{"compound": "Al4As3Sb", "space_group": "No. 8", "method": "GGA-PBEsol", "atomic volume [A^3/atom]": 24.4}
{"compound": "MnFe2Ni3", "space_group": "Pmma", "method": "PET-OMat-S (machine-learned potential)", "atomic volume [A^3/atom]": 11.3}
{"compound": "Sc2FeO3S", "space_group": "No. 187", "method": "PET-OMat-S (machine-learned potential)", "remark": "doubtful: it relaxed to a cell whose proportions differ from the given one's by over 8%", "atomic volume [A^3/atom]": 16.4}
{"compound": "TaTiO4", "space_group": "No. 65", "method": "r²SCAN", "atomic volume [A^3/atom]": 11.3}
{"compound": "R8 germanium", "space_group": "No. 148", "system": "(0001) plane strained biaxially by +1%", "method": "GGA-PBE", "atomic volume [A^3/atom]": 21.9, "measured": "unstrained Ge (Fd-3m): volume 22.63 Å³/atom (298 K, diffraction)"}
{"compound": "HZO", "space_group": "No. 65", "method": "PET-OMAD-S (machine-learned potential)", "atomic volume [A^3/atom]": 12.5}
{"compound": "AuCu3-type LaPb3", "system": "(001) plane strained biaxially by -1%", "method": "PET-OMAD-S (machine-learned potential)", "atomic volume [A^3/atom]": 29.4, "measured": "unstrained LaPb3 (Pm-3m): volume 29.52 Å³/atom (diffraction)"}
{"compound": "Tl2MnF6", "space_group": "No. 136", "method": "PBE+U", "atomic volume [A^3/atom]": 17.4}